First-principles data

DFT-PBEsol run on Ga2PN (space group P4/mmm, #123), (001) in-plane biaxial strain of -1.2% (remark: without LO-TO splitting) finished: highest-frequency Γ mode without LO–TO splitting = 374 cm⁻¹
mBJ run on SrCdO2 (space group R-3m, #166) (remark: doubtful) finished: harmonic mean of the directional hole effective masses = 1.150 m₀
DFT-HSE06 run on pyrite-type germania finished: calculated VBM–CBM gap = 3.18 eV [measured: GeO2 (rutile, P42/mnm): band gap 4.68 eV]
DFT (LDA) run on sodium hydrogen sulfide (space group I4/m, #87), (001) in-plane biaxial strain of +2.4% finished: calculated VBM–CBM gap = 2.66 eV
DFT-r2SCAN run on PbSnSSe (space group R3m, #160), pressurized to 1 GPa finished: unit-cell edge length a = 4.216 Å, theoretical density = 6.847 g cm⁻³, relative volume change = -2.355 %
DFT-r2SCAN run on Y2HfN (space group Immm, #71) finished: calculated VBM–CBM gap = 0.00 eV
DFT-PBEsol run on CaVPt2Sn (space group I-4m2, #119) finished: elastic constant C33 = 214.8 GPa, elastic constant C44 = 28.96 GPa, isotropic Poisson ratio (VRH) = 0.384, longitudinal sound speed in the polycrystalline material = 4.079 km/s, transverse sound velocity v_t of the polycrystalline aggregate = 1.769 km/s, Debye characteristic temperature from elastic data = 220.6 K
DFT-r2SCAN run on Au2In3Sn (space group P-4m2, #115) finished: calculated VBM–CBM gap = 0.00 eV
DFT-PBEsol run on ordered Zr4Al0.5Ga0.5 (space group P4/m, #83) finished: E_f = -0.21 eV per atom
WC run on ordered Rb2S0.5Se0.5 (space group P4/mmm, #123), (001) in-plane biaxial strain of +1% finished: minimum optical phonon frequency ω_min at the Γ point (imaginary modes negative) = 46.05 cm⁻¹
DFT-r2SCAN run on KNaTiF6 (space group P312, #149), (10-10) in-plane biaxial strain of +2% finished: low-frequency dielectric constant = 5.5
MN15 run on germanium diselenide (space group I-42d, #122), (110) in-plane biaxial strain of -3% finished: calculated E_g^dir = 4.173 eV [measured: unstrained GeSe2 (P21/c): band gap 2.74 eV (at an unstated temperature)]
MACE-MPA-0 (machine-learned potential) run on Al5P2AsSb2 (space group R3m) finished: cell volume per atom = 24.5 A^3/atom
DFT-PBEsol run on Pb5HgSe3Te3 (space group P3m1, #156) finished: harmonic mean of the directional hole effective masses = 0.347 m₀
DFT (LDA) run on ordered ZnS0.25Se0.75 (space group Cm, #8), (001) in-plane biaxial strain of -1.5% finished: calculated VBM–CBM gap = 1.18 eV
DFT-r2SCAN run on V2B3 (space group Cmcm, #63), uniaxial strain ∥ [100]: +3%, transverse dimensions constant (remark: without LO-TO splitting) finished: highest-frequency Γ mode without LO–TO splitting = 922 cm⁻¹